Crystal & Symmetry & Case & Functional & Remark & Result & experiment \\
\hline
monoclinic PtZrS$_{4}$ & P2/m & -0.5% axial strain in the [001] direction & rSCAN & - & m$_{h}$* (harmonic average over directions) 0.630 m_0 & - \\
ZrS3 & Cmcm & +1% uniaxial strain along [001] & rev-vdW-DF2 & doubtful & m$_{h}$* (harmonic average over directions) 2.053 m_0 & unstrained ZrS3 (P21/m): hole mass = 0.87 m_e (along b, nano-ARPES) \\
monoclinic SiO$_{2}$ & P2$_{1}$ & +3% shear deformation between [100] and [010] & DFT-LDA & - & m$_{h}$* (harmonic average over directions) 2.241 m_0; energy relative to the unstrained structure 0.874 meV per atom; shear stress 0.739 GPa & - \\
SrCa2Sc4O9 & R32 & - & DFT (PBEsol) & doubtful & m$_{h}$* (harmonic average over directions) 2.468 m_0 & - \\
tetragonal Cd$_{3}$Be$_{2}$SSe$_{4}$ & I-4m2 & (001)-plane biaxial strain: -1.5% & OFR2 & - & m$_{h}$* (harmonic average over directions) 0.314 m_0 & - \\
SrPbCl6 & R-3 & - & GLLB-SC & doubtful & m$_{h}$* (harmonic average over directions) 3.179 m_0 & - \\
R-Nb2O5 & C2/m & - & DFT (PBEsol) & - & m$_{h}$* (harmonic average over directions) 1.945 m_0 & - \\
tetragonal Mg$_{2}$GeO$_{4}$ & I4/mmm & under 16 GPa & DFT (r2SCAN) & - & m$_{h}$* (harmonic average over directions) 1.193 m_0 & - \\
cubic IrTiLiSi & F-43m & - & TPSS & - & m$_{h}$* (harmonic average over directions) 0.833 m_0 & - \\
monoclinic Ba$_{2}$Si$_{3}$O$_{8}$ & P2$_{1}$ & - & TASK & doubtful & m$_{h}$* (harmonic average over directions) 6.447 m_0 & - \\
C6H4INO2 & P-1 & at 1.5 GPa & r²SCAN+D3(BJ)-ATM & - & m$_{h}$* (harmonic average over directions) 1.409 m_0 & - \\
tetragonal Al$_{2}$S$_{3}$ & I4$_{1}$md & - & WC & - & m$_{h}$* (harmonic average over directions) 0.830 m_0 & - \\
monoclinic CdSn$_{2}$O$_{2}$I$_{2}$ & C2/m & - & r²SCAN+rVV10 & - & m$_{h}$* (harmonic average over directions) 0.806 m_0; Voigt–Reuss–Hill shear modulus 15.00 GPa; VRH Young's modulus 38.04 GPa; Poisson's ratio ν$_{H}$ in the Hill approximation 0.268 & - \\
rhombohedral CH$_{6}$BF$_{4}$N$_{3}$ & R3m & under 1 GPa & DFT (r2SCAN) & doubtful & m$_{h}$* (harmonic average over directions) 3.520 m_0 & - \\
Ge2C3 & C2/m & on the lattice of Si2C3 & DFT-LDA & - & m$_{h}$* (harmonic average over directions) 0.301 m_0 & - \\
double perovskite YBa$_{2}$SbO$_{6}$ & - & +4.5% shear deformation between [110] and [001] & DFT (r2SCAN) & doubtful & m$_{h}$* (harmonic average over directions) 1.452 m_0 & - \\
monoclinic As$_{4}$Te$_{3}$S$_{3}$ & Cm & - & r²SCAN+D3(BJ) & doubtful & m$_{h}$* (harmonic average over directions) 0.675 m_0 & - \\
monoclinic Bi$_{2}$Si$_{2}$O$_{7}$ & C2/m & - & mBJ & - & m$_{h}$* (harmonic average over directions) 1.043 m_0 & - \\
Ag3TlZrS4 & P-43m & -0.5% biaxial strain in the (001) plane & LAK & - & m$_{h}$* (harmonic average over directions) 0.855 m_0 & - \\
orthorhombic Nb$_{2}$Se$_{5}$ & Pmmn & - & r²SCAN+rVV10 & - & m$_{h}$* (harmonic average over directions) 0.851 m_0 & - \\
C10H12P2O4 & P-1 & - & r²SCAN+D4 & - & m$_{h}$* (harmonic average over directions) 2.123 m_0 & - \\
orthorhombic Ga$_{2}$Ca$_{2}$O$_{5}$ & Ima2 & +2% biaxial (001) strain at constant perpendicular cell length & DFT (r2SCAN) & doubtful & m$_{h}$* (harmonic average over directions) 1.076 m_0 & - \\
monoclinic TiPbAs$_{2}$O$_{8}$ & C2/m & (010)-plane biaxial strain: +4.5% & hybrid DFT (HSE06) & doubtful & m$_{h}$* (harmonic average over directions) 2.165 m_0 & - \\
triclinic C$_{32}$H$_{30}$O$_{8}$S$_{2}$ & P-1 & - & rev-vdW-DF2 & - & m$_{h}$* (harmonic average over directions) 5.301 m_0 & - \\